Crystal	Space group	System	Functional	Remark	Result	measured
monoclinic AuCoAs2S2	P21, no. 4	-1.5% (010) biaxial strain	optB88-vdW	-	density of states within about 0.4 eV of the Fermi level 0.501 states/eV per atom	-
alpha-cristobalite SiO2	-	12 GPa	PBEsol	-	lowest optical phonon at the zone centre (negative if imaginary) 88.44 cm⁻¹; mean electronic relative permittivity 2.805	SiO2 (P43212) at ambient pressure: electronic permittivity 2.211 (in the basal plane)
Ti3VSi2Ge2	Pmmm	-1.6% biaxial strain in the (001) plane	r2SCAN	-	computed band gap 0.00 eV	-
tetragonal Ga2AlP3	I-4m2, no. 119	-	GW (G0W0@PBE)	-	computed smallest direct gap 2.453 eV	-
orthorhombic NiCoB	Fmmm, no. 69	-	LDA	-	density of states within about 0.2 eV of the Fermi level 0.821 states/eV per atom; spin polarisation near the Fermi level -24.92 %; largest spin moment on one atom 0.717 μB	-
rhombohedral ZnMgTe2	R3m, no. 160	-	LDA	-	computed band gap 1.33 eV	-
Hg2CuTi-type CoMn2Ge	-	-	PBE	doubtful	density 8.508 g/cm³; mean distance to the nearest neighbour 2.483 Å; lattice constant a 5.734 Å; mean distance from the Ge site to its 8 nearest neighbours 2.483 Å	a = 5.8 Å (polycrystal, powder XRD)
trigonal Al3PBiSb	P3m1, no. 156	-	PET-OMat-S (machine-learned potential)	-	lowest optical phonon at the zone centre (negative if imaginary) 38.37 cm⁻¹	-
fcc Ir	Fm-3m, no. 225	-	PBEsol	-	density of states within about 0.2 eV of the Fermi level 0.898 states/eV per atom; mean Fermi velocity 8.019 10⁵ m/s; shear modulus (Hill average) 242.8 GPa; Young's modulus (Hill average) 603.6 GPa; elastic constant C11 645.3 GPa; elastic constant C12 264.0 GPa	shear modulus 210 GPa (fcc, 293 K), Young's modulus 517 GPa (fcc, 293 K, static), C11 580 GPa (fcc, 298 K), C12 242 GPa (single crystal, 300 K)
trigonal Bi5SbTe6	P3m1, no. 156	+1.5% equibiaxial strain in (0001), other strain components zero	PBE+D3(BJ)	-	energy relative to the unstrained cell 4.331 meV/atom; mean in-plane stress, positive in tension 1.366 GPa	-
tetragonal Al5V2	P4/mbm, no. 127	-	PBEsol	-	density of states within about 0.4 eV of the Fermi level 0.599 states/eV per atom	-
monoclinic Al6P2As3Sb	Cm, no. 8	+1.6% [001] uniaxial strain, lateral dimensions fixed	GFN1-xTB (tight binding)	-	energy relative to the unstrained cell 2.341 meV/atom; uniaxial stress, positive in tension 2.095 GPa	-
cubic InAs	F-43m, no. 216	uniaxial strain ε = +0.75% along [111]	PET-OMat-S+D3(BJ) (machine-learned potential)	-	volume 28.7 Å³ per atom	unstrained InAs (F-43m): volume 27.79 Å³/atom (diffraction)
orthorhombic NbRbO3	Amm2, no. 38	at the lattice parameters of KNbO3	PBEsol	-	mean distance to the nearest neighbour 2.084 Å; mean distance from the Rb site to its 12 nearest neighbours 2.831 Å	-
tetragonal SnCdN2	P-4m2, no. 115	-	PBE	without LO-TO splitting	top optical phonon 543 cm⁻¹	-
HgCdBr4	-	free-standing 2D crystal, uniaxial strain of +3.2% in the sheet plane, transverse to the shortest primitive vector, no Poisson relaxation	PBE	-	mean distance to the nearest neighbour 2.829 Å; height between the outermost atoms 3.107 Å; shortest distance from Br to its first shell of neighbours 2.815 Å; longest distance from Br to its first shell of neighbours 2.962 Å	-